First-principles data

[r²SCAN+SOC] MgW2O6 (Pmn21), Ca substituting for Mg, 1 in 4: DOS near EF (about ±0.4 eV) = 0.277 states/eV per atom
[DFT-LDA] NiNb2Si2 (Immm, No. 71), neutral Ni-on-Nb antisite (Ni_Nb), 35-atom cell: DOS near EF (about ±0.4 eV) = 0.436 states/eV per atom
[DFT (PBEsol)] PtMo12Ge3 (Pmmm, No. 47), As dopant on a Ge site (As_Ge) (site 2 of 2), 1 in 6: DOS near EF (about ±0.4 eV) = 0.529 states/eV per atom
[optPBE-vdW] Hf2Sc3N4 (C2/m, No. 12), F dopant on a N site (F_N) (next to 3 Hf and 3 Sc), 1 in 12: DOS near EF (about ±0.4 eV) = 0.352 states/eV per atom
[TM] Sn3GaPt12 (P4/mmm, No. 123), Au dopant on a Pt site (Au_Pt) (site 2 of 5), 1 in 24: DOS near EF (about ±0.4 eV) = 0.346 states/eV per atom
[HSE06 hybrid DFT] TaFe4Zn (F-43m): DOS near EF (about ±0.4 eV) = 0.550 states/eV per atom, DOS spin polarization near EF = -43.00 %, max. atomic spin moment ms = 2.774 Bohr magnetons
[vdW-DF3-opt2] ZrSc3Sb2 (P-4m2, No. 115), neutral native Zr interstitial (Zr_i), 24-atom cell (remark: doubtful: a label or description may not fit the structure that was computed): DOS near EF (about ±0.4 eV) = 0.938 states/eV per atom
[r2SCAN meta-GGA] Al3Sc5 (P4/mmm, No. 123): DOS near EF (about ±0.4 eV) = 0.833 states/eV per atom
[r²SCAN+D3(BJ)-ATM] Al2Cu9Sc (C2/m, No. 12), neutral Al-on-Cu antisite (Al_Cu) (7-fold site), 36-atom cell: DOS near EF (about ±0.4 eV) = 0.427 states/eV per atom
[DFT-LDA] PdSr2Ba (Cmcm, No. 63): DOS near EF (about ±0.4 eV) = 0.640 states/eV per atom
[HSE06 hybrid DFT] Mo8C3P (P422, No. 89): DOS near EF (about ±0.4 eV) = 0.517 states/eV per atom
[r²SCAN+rVV10] Co2CsSe2 (I4/mmm, No. 139): DOS near EF (about ±0.4 eV) = 0.500 states/eV per atom, DOS spin polarization near EF = -55.27 %, max. atomic spin moment ms = 2.222 Bohr magnetons [expt.: ordered moment = 0.52 μB (single crystal, for Co, SQUID-VSM magnetisation)]
[OFR2] L12 TiPd3 (Pm-3m), Pt substituting for Ti, 1 in 8 (remark: doubtful: the average over energy may be far from the value at the Fermi level itself, and can even change the other way): DOS near EF (about ±0.4 eV) = 0.528 states/eV per atom
[r²SCAN+SOC] Ta2BaKO6 (Fm-3m, No. 225), neutral N at an interstitial site (N_i), 30-atom cell: DOS near EF (about ±0.4 eV) = 0.147 states/eV per atom
[r2SCAN meta-GGA] Rh5ZrSi (P4/mmm, No. 123): DOS near EF (about ±0.4 eV) = 0.793 states/eV per atom
[DFT-LDA] PbHf3 (P6_3/mmc, No. 194): DOS near EF (about ±0.4 eV) = 0.859 states/eV per atom